Computed values

We ran RPBE on chalcopyrite copper iron sulfide (remark: without LO-TO splitting) and found that its top zone-centre optical mode is 336 1/cm.
We ran r²SCAN+U on hübnerite (manganese tungstate) (remark: without LO-TO splitting) and found that its top zone-centre optical mode is 872 1/cm. As measured, it has a highest zone-centre phonon of 885 cm⁻¹ (Raman and IR spectroscopy).
We ran DFT-PBEsol on spinel Ti<sub>2</sub>LiO<sub>4</sub> (space group Fd-3m, No. 227) (remark: without LO-TO splitting) and found that its top zone-centre optical mode is 628 1/cm. Measurements on Ti2LiO4 (Fd-3m) find a highest zone-centre phonon of 625 cm⁻¹ (at 294 K, by Raman scattering, on a single-crystalline film).
We ran DFT (LDA) on tetragonal bismuth oxyiodide (remark: without LO-TO splitting) and found that its top zone-centre optical mode is 440 1/cm.
When alpha-KHF2 (space group I4/mcm) is calculated with PBE+D3 (remark: without LO-TO splitting), the top zone-centre optical mode is 1455 1/cm. As measured, KHF2 (I4/mcm) has a highest zone-centre phonon of 1450 cm⁻¹ (infrared absorption between 90 and 293 K).
When Ti3AlC2 (space group P63/mmc) is calculated with optB88-vdW (remark: without LO-TO splitting), the top zone-centre optical mode is 655 1/cm. Experimentally, Ti3AlC2 (P63/mmc) has a highest zone-centre phonon of 663 cm⁻¹ (by Raman scattering).
When KF (space group Fm-3m) is calculated with SCAN (remark: without LO-TO splitting), the top zone-centre optical mode is 199 1/cm. As measured, it has a highest zone-centre phonon of 185.8 cm⁻¹.
When aluminum nitride (AlN) (space group F-43m, No. 216) is calculated with BLYP (remark: without LO-TO splitting), the top zone-centre optical mode is 623 1/cm. In experiments on AlN (F-43m), the highest zone-centre phonon is 646 cm⁻¹ (film, infrared spectroscopic ellipsometry).
When scheelite-type strontium molybdate is calculated with r²SCAN, harmonic (remark: without LO-TO splitting), the top zone-centre optical mode is 902 1/cm. Experimentally, it has a highest zone-centre phonon of 888 cm⁻¹ (spontaneous Raman).
We ran vdW-DF2 on scheelite-type CaMoO4 (space group I41/a) (remark: without LO-TO splitting) and found that its top zone-centre optical mode is 827 1/cm. Experiment gives it a highest zone-centre phonon of 877 cm⁻¹ (Raman spectroscopy).
We ran DFT (LDA) on CsCl-type TlI (space group Pm-3m) (remark: without LO-TO splitting) and found that its top zone-centre optical mode is 37 1/cm. Measurements on it find a zone-centre TO phonon of 52 cm⁻¹ (CsCl type).
We ran optB88-vdW on ferroelectric sodium nitrite (remark: without LO-TO splitting) and found that its top zone-centre optical mode is 1297 1/cm. Experiment gives NaNO2 (Imm2) a highest zone-centre phonon of 1320 cm⁻¹ (ferroelectric, 298 K, nu1 internal mode, A1; only TO frequencies listed).
When β-lead fluoride is calculated with r²SCAN+rVV10 (remark: without LO-TO splitting), the top zone-centre optical mode is 256 1/cm. In experiments on it, the highest zone-centre phonon is 257 cm⁻¹ (300 K, Raman scattering).
When NdGaO3 (space group Pnma) is calculated with HSE06+D3 (remark: without LO-TO splitting), the top zone-centre optical mode is 730 1/cm.
When α-Li2IrO3 (space group C2/m) is calculated with DFT-PBE (remark: without LO-TO splitting), the top zone-centre optical mode is 651 1/cm. Measurements on it find a highest zone-centre phonon of 640 cm⁻¹ (powder, micro-Raman).
We ran HSE06+D3 on lithium metagermanate (Li<sub>2</sub>GeO<sub>3</sub>) (space group Cmc2<sub>1</sub>, No. 36) (remark: without LO-TO splitting) and found that its top zone-centre optical mode is 836 1/cm.
We ran PET-OMAD, harmonic, on a structure that the potential relaxed and DFT didn't on NaI (space group Fm-3m) (remark: without LO-TO splitting) and found that its top zone-centre optical mode is 114 1/cm. In experiments on NaI (Fm-3m), the highest zone-centre phonon is 115 cm⁻¹ (film, far-infrared transmission).
We ran vdW-DF2 on kyawthuite (bismuth antimonate) (space group C2/c, No. 15) (remark: without LO-TO splitting) and found that its top zone-centre optical mode is 656 1/cm. Experiment gives BiSbO4 (C2/c) a highest zone-centre phonon of 783 cm⁻¹ (powder, Raman).
We ran revPBE+D3 on KTaO3 (space group Pm-3m) (remark: without LO-TO splitting) and found that its top zone-centre optical mode is 521 1/cm. Experiment gives it a highest zone-centre phonon of 543 cm⁻¹ (powder, 300 K, infrared reflectivity).
We ran optB88-vdW on cubic perovskite strontium titanate (remark: without LO-TO splitting) and found that its top zone-centre optical mode is 527 1/cm. Experimentally, it has a highest zone-centre phonon of 546 cm⁻¹ (cubic perovskite, earlier experimental reports).
When tetragonal YLF is calculated with PET-OMAD, harmonic, on a structure that the potential relaxed and DFT didn't (remark: without LO-TO splitting), the top zone-centre optical mode is 455 1/cm. Experimentally, it has a highest zone-centre phonon of 447 cm⁻¹ (Raman).
We ran r²SCAN-L on carbon (C) (space group Fd-3m, No. 227) (remark: without LO-TO splitting) and found that its top zone-centre optical mode is 1296 1/cm. When it is measured, the highest zone-centre phonon is 1332 cm⁻¹ (diamond, single crystal, Raman).
When titanium trisulfide (TiS<sub>3</sub>) (space group P2<sub>1</sub>/m, No. 11) is calculated with SCAN (remark: without LO-TO splitting), the top zone-centre optical mode is 563 1/cm. Experimentally, it has a highest zone-centre phonon of 556 cm⁻¹ (monoclinic, 300 K, Raman spectroscopy).
When rock salt rubidium chloride is calculated with rVV10 (remark: without LO-TO splitting), the top zone-centre optical mode is 128 1/cm. In experiments on RbCl (Fm-3m), the highest zone-centre phonon is 118 cm⁻¹ (film, far-infrared transmission).
We ran rev-vdW-DF2 on scheelite-type barium molybdate (space group I4<sub>1</sub>/a, No. 88) (remark: without LO-TO splitting) and found that its top zone-centre optical mode is 878 1/cm. Experimentally, it has a highest zone-centre phonon of 892 cm⁻¹ (spontaneous Raman).
We ran vdW-DF3-opt2 on rutile magnesium fluoride (space group P4<sub>2</sub>/mnm, No. 136) (remark: without LO-TO splitting) and found that its top zone-centre optical mode is 503 1/cm. Measurements on it find a highest zone-centre phonon of 511.2 cm⁻¹ (rutile, single crystal, 300 K, Raman spectroscopy).
When pyrochlore yttrium dititanate is calculated with B3LYP (remark: without LO-TO splitting), the top zone-centre optical mode is 781 1/cm.
When tetragonal bismuth oxybromide (space group P4/nmm, No. 129) is calculated with rev-vdW-DF2 (remark: without LO-TO splitting), the top zone-centre optical mode is 449 1/cm.
We ran vdW-DF-cx on roquesite (copper indium sulfide) (remark: without LO-TO splitting) and found that its top zone-centre optical mode is 317 1/cm. Experiment gives it a highest zone-centre phonon of 328 cm⁻¹ (infrared spectroscopy).
When sphalerite zinc telluride is calculated with DFT (LDA) (remark: without LO-TO splitting), the top zone-centre optical mode is 188 1/cm. In the lab, it shows a highest zone-centre phonon of 177 cm⁻¹ (zinc blende, single crystal, 300 K, off-resonance Raman).
When Al2W3O12 (space group Pbcn) is calculated with revPBE (remark: without LO-TO splitting), the top zone-centre optical mode is 1008 1/cm.
We ran r²SCAN+D4 on inverse spinel magnesium ferrite (space group Imma, No. 74) (remark: without LO-TO splitting) and found that its top zone-centre optical mode is 685 1/cm.